DFT results

ZrZnGa$_2$ in P4/mmm, no. 123 was studied in BEEF-vdW, where its lowest zone-centre optic mode frequency (negative when imaginary) equals 118.7 1/cm.
ZnCd$_4$S$_2$Se$_3$ in R3m, no. 160 was studied in DFT (r2SCAN), where its average electron effective mass equals 0.12 m0.
Within DFT (PBEsol), Na$_2$BiInSe$_4$ in P2/m, no. 10 (remark: doubtful) is found to have a static dielectric constant κ of 26.3.
iridium (Ir) in R$\bar{3}$m, no. 166 was studied in DFT (PBEsol), where its phonon-limited basal-plane resistivity at 300 K equals 8.153 micro-ohm cm, its e-ph resistivity at 300 K (I ∥ c) equals 10.25 micro-ohm cm, its electron-phonon coupling constant λ equals 0.512 and its electronic mean free path at T = 300 K equals 5.826 nm. Measurements on Ir (Fm-3m) find a resistivity of 5.29 μΩ cm (291 K). Measurements on Ir (fcc, Fm-3m) find a resistivity of 5.3 μΩ cm (273 K) and an electron–phonon coupling constant of 0.35.
Within hybrid DFT (HSE06), zinc telluride (ZnTe) in P6$_4$22, no. 181 ((11$\bar{2}$0) biaxial strain, ε = +2.4%) is found to have a lowest zone-centre optic mode frequency (negative when imaginary) of 50.17 1/cm.
TaNb$_2$Te$_6$H$_3$ in Cm, no. 8 was studied in rVV10, where its ΔE$_f$ equals -0.39 eV/atom.
Within PET-OMat-S (machine-learned potential), TiTa$_3$Nb$_2$C$_3$ in P3m1, no. 156 is found to have a single-crystal elastic constant C44 of 66.47 GPa, a Hill-averaged Poisson ratio of 0.307, a polycrystalline longitudinal sound velocity of 5.553 km s⁻¹, a polycrystalline shear wave velocity of 2.930 km s⁻¹ and a Θ$_D$ (elastic) of 405.2 K.
Sr$_2$CoZnO$_2$Se$_2$ in P3m1, no. 156 (-0.5% [11$\bar{2}$0] uniaxial strain) was studied in DFT (r2SCAN) (remark: not the ground state), where its lowest zone-centre optic mode frequency (negative when imaginary) equals 57.75 1/cm.
Within DFT (LDA), Cu$_2$CrS$_4$ in I$\bar{4}$2m, no. 121 (under 4 GPa pressure) is found to have an average volume per atom of 16.4 Å3/atom.
TiV$_4$AlC$_2$ in P$\bar{6}$m2, no. 187 was studied in TM, where its density of states N(E) averaged over approximately E$_F$ ± 0.2 eV equals 0.901 states/eV per atom.
Within hybrid DFT (HSE06), Sc$_2$Si in P$\bar{6}$2m, no. 189 is found to have a calculated band gap of 0.00 eV.
ZrIn$_2$Al in I4/mmm, no. 139 was studied in TPSS, where its average volume per atom equals 20.5 Å3/atom.
ScAl$_3$AsS$_3$ in Immm, no. 71 was studied in hybrid DFT (HSE06), where its calculated band gap equals 0.00 eV.
Ca3GeF2 in Cmcm was studied in DFT (PBEsol) (remark: doubtful), where its static dielectric constant κ equals 25.7.
2H-gold (relaxed from hcp) was studied in hybrid DFT (HSE06), where its calculated band gap equals 0.00 eV. Measurements on Au (Fm-3m) find a band gap of 0 eV (a metal, no gap).
IrCo$_2$GeSi$_2$ in P4mm, no. 99 was studied in DFT (LDA), where its average volume per atom equals 11.7 Å3/atom.
Within Stillinger-Weber (force field), cinnabar-type cadmium telluride in P3$_1$21, no. 152 (+1% [1$\bar{1}$00] uniaxial strain) is found to have a lowest zone-centre optic mode frequency (negative when imaginary) of 14.30 1/cm.
Within hybrid DFT (HSE06), Zr$_2$VCN in C2, no. 5 is found to have a ΔE$_f$ of -0.98 eV/atom.
Within DFT (r2SCAN), Be2Zn3STe4 in R3m (remark: without LO-TO splitting) is found to have a top zone-centre optical mode of 574 1/cm.
Within B3PW91, Be$_2$HgZnS$_4$ in P3m1, no. 156 is found to have a calculated direct gap E$_g$,dir of 2.450 eV.
two-layer pseudowollastonite (calcium metasilicate) (-1.2% [001] uniaxial strain) was studied in r²SCAN+D3(BJ)-ATM, where its orientationally averaged electronic relative permittivity ε$_r$,∞ equals 2.717 and its static refractive index n(0) averaged over directions equals 1.648. Measurements on unstrained CaSiO3 (pseudowollastonite, C2/c) find a refractive index of 1.611 (at 589 nm).
Ti5Pt3 in Im-3m was studied in DFT (r2SCAN), where its density of states N(E) averaged over approximately E$_F$ ± 0.2 eV equals 0.887 states/eV per atom.
KCuC2 in P42/mmc was studied in DFT (PBEsol), where its lowest zone-centre optic mode frequency (negative when imaginary) equals 43.03 1/cm.
Within PET-OMat-S (machine-learned potential), V$_3$Mo$_2$ in Fmmm, no. 69 is found to have a highest Γ-point phonon frequency of the simulation cell of 279.9 1/cm.